DFT results

compound	symmetry	case	method	remark	computed Eg [eV]	expt.
orthorhombic TaMoIr3Co3	Amm2	ε_biax = +1.5% in the (010) plane	DFT (r2SCAN)	-	0.00	-
trigonal Pb3C2Ge	P3m1	-	r2SCAN+rVV10	-	0.00	-
monoclinic Hf3Zr2TiN6	C2/m	uniaxially strained by +3.6% along [001], zero transverse strain	DFT (r2SCAN)	-	0.00	-
tetragonal Hf2Si2SeS	P4mm	-	hybrid DFT (HSE06)	-	0.00	-
orthorhombic ZnSnPAs	I212121	-	r2SCANh	-	1.26	-
orthorhombic ordered W0.5Mo0.5Si2	Cmmm	ε_biax = +3% in the (100) plane	DFT (PBEsol)	-	0.00	-
h-BN	P63/mmc	-	GW (G0W0@PBE)	-	5.07	band gap 6.4 eV (hexagonal, approximate)
tetragonal Cs2HgF4	I4/mmm	ε_biax = +3% in the (001) plane	B3LYP	-	4.35	-
Ni4CuIn5	P4/m	-	TPSS	-	0.00	-
TiMo3S6Se2	-	sheet	MS2	doubtful: the gap is so narrow that the bands may be crossed or inverted	0.06	-
trigonal ordered MoSe1.5Te0.5	P3m1	+2.4% biaxial strain in (0001), no Poisson relaxation	HSE06@PBE	-	0.67	MoSe1.5Te0.5 (alloy, P63/mmc): optical gap 1.42 eV (1 layer, photoluminescence peak)
tetragonal Ba2TiZrO6	P4/mmm	cell parameters taken from Ba2HfZrO6	DFT (PBEsol)	-	1.68	unstrained Ba2TiZrO6 (alloy, Pm-3m): band gap 3.3 eV (diffuse reflectance)